compound  symmetry  case  experiment  functional  result
Fe3V3Mo2O18  P3  -  -  r2SCAN+U  D$_{calc}$ 2.79 g/cc; signed distance to the hull of all other phases (positive above) 27 meV per atom
thallium silver zirconium selenide TlAgZr$_{2}$Se$_{5}$  P2$_{1}$/m  -  -  HSE06  calculated minimum direct band gap 1.22 eV
Y$_{4}$CO$_{2}$Se$_{2}$  R$\bar{3}$m  -  -  HSE06 with spin-orbit coupling  calculated electronic band gap 1.16 eV
manganese fluoride Mn$_{3}$F$_{7}$  Cc  -  -  r2SCAN+U  formation energy from the elements -2.83 eV atom⁻¹
Mo$_{5}$GeB$_{2}$H  I4/mcm  -  -  r2SCAN  incompressibility 265 GPa
CaCO$_{3}$  R3m  -  CaCO3 (phase not stated): density 2700 kg/m³, or 2.7 g/cm³ (biological mineral)  HSE06  calculated minimum direct band gap 6.40 eV; D$_{calc}$ 2.86 g/cc; signed distance to the hull of all other phases (positive above) 72 meV per atom
K2NaBi  P63/mmc  -  -  PBE  D$_{calc}$ 3.15 g/cc; signed distance to the hull of all other phases (positive above) -14 meV per atom; energy of cohesion 1.74 eV atom⁻¹; Fermi-level density of states 0.012 per eV per atom
sulvanite-type TaCu$_{3}$Se$_{4}$  -  -  -  r2SCAN  formation energy from the elements -0.60 eV atom⁻¹
terbium titanium boride Tb$_{2}$TiB$_{6}$  P6/mmm  -  -  PBE  rigidity modulus 177 GPa; E 403 GPa
tin selenide SnSe  Pm$\bar{3}$m  -  SnSe (Fm-3m): volume 27.27 Å³/atom (diffraction)  HSEsol  average volume per atom 23.4 Å³/atom
Li$_{2}$Cu intermetallic  Ibam  -  -  r2SCAN+rVV10  formation energy from the elements 0.04 eV atom⁻¹
mercury nickel fluoride HgNiF$_{6}$  R$\bar{3}$m  -  -  r2SCAN  magnetization M 0.00 μB/atom
potassium osmium fluoride KOsF$_{6}$  R$\bar{3}$  -  volume 15.14 Å³/atom (diffraction)  r2SCAN+rVV10  average volume per atom 13.9 Å³/atom
LaBa$_{2}$SbO$_{6}$  C2/m  -  -  r2SCAN  average volume per atom 16.2 Å³/atom
lithium magnesium nickel hydride LiMgNiH$_{6}$  F$\bar{4}$3m  element: H  -  PET-MAD, harmonic (on a structure that the potential relaxed and DFT didn't)  wavenumber of the lowest-lying q = 0 optical phonon computed with an ML potential (negative for an unstable mode) 215 cm^-1; ML-potential frequency of the top Gamma-point phonon excluding the LO shift 1818 cm^-1; minimum phonon frequency over cell-doubling q-points with a machine-learned interatomic potential (negative values denote imaginary frequencies) 128 cm^-1; MLIP minimum phonon frequency ω$_{min}$ (negative if imaginary, otherwise 0) 0 cm^-1; highest phonon wavenumber calculated with a machine-learning force field 1818 cm^-1; average phonon frequency from a machine-learning interatomic potential 801 cm^-1
cesium tin oxide Cs$_{2}$Sn$_{2}$O$_{3}$  R$\bar{3}$m  -  Cs2Sn2O3 (Pnma): volume 26.63 Å³/atom (diffraction)  PBE  average volume per atom 27.7 Å³/atom
K3Ta3O6(BO3)2  P-62m  -  volume 13.02 Å³/atom (diffraction)  r2SCAN  average volume per atom 13.1 Å³/atom
PtAu intermetallic  P3m1  -  -  r2SCAN  average volume per atom 16.4 Å³/atom
MnSn2Te3  P4/nmm  -  -  r2SCAN+rVV10  average volume per atom 31.7 Å³/atom
hafnium molybdenum iodide HfMoI$_{7}$  Cm  -  -  r2SCAN+rVV10  magnetization M 0.00 μB/atom
SrC$_{2}$-II  C2/c  -  SrC2 (I4/mmm): formation enthalpy -75 kJ/mol (298 K)  HSE06  formation energy from the elements -0.01 eV atom⁻¹
Zr$_{2}$Co$_{3}$Sn intermetallic  P$\bar{3}$m1  -  -  r2SCAN  D$_{calc}$ 8.36 g/cc; signed distance to the hull of all other phases (positive above) 7 meV per atom; energy of cohesion 5.17 eV atom⁻¹; Fermi-level density of states 0.16 per eV per atom
FeVSiO4  C2/c  -  -  r2SCAN+U  calculated minimum direct band gap 2.20 eV
rubidium selenide Rb$_{2}$Se  P4$_{2}$/mnm  -  Rb2Se (Fm-3m): volume 42.97 Å³/atom (diffraction)  PBE  average volume per atom 53.7 Å³/atom